Ta3Al5 (space group Pmmm) | r2SCAN meta-GGA | a-axis length: 3.856 Å | unit cell dimension b: 4.050 Å | unit-cell edge length c: 8.247 Å
monoclinic GaAl2PAs2 (space group No. 8), substitutional tellurium on the phosphorus site (Te_{P}), 16.7% Te | r2SCAN meta-GGA | a-axis length: 13.25 Å | unit cell dimension b: 3.985 Å | unit-cell edge length c: 5.622 Å | average bond length at the dopant site (4 nearest neighbors): 2.675 Å | relative change in mean atomic volume: 1.802 %
VMn (space group Pm-3m) | DFT-LDA | a-axis length: 2.810 Å | ρ_calc: 7.920 g cm⁻³ | mean nearest-neighbour distance: 2.434 Å | shortest interatomic distance: 2.434 Å [experiment: a = 2.904 Å (powder, X-ray Debye-Scherrer)]
rhombohedral InAlO3 (space group No. 155), substitutional cadmium on the aluminum site (Cd_{Al}), 12.5% Cd | DFT (PBE) | a-axis length: 5.279 Å | unit-cell edge length c: 13.92 Å | average bond length at the dopant site (6 nearest neighbors): 2.271 Å | relative change in mean atomic volume: 2.965 %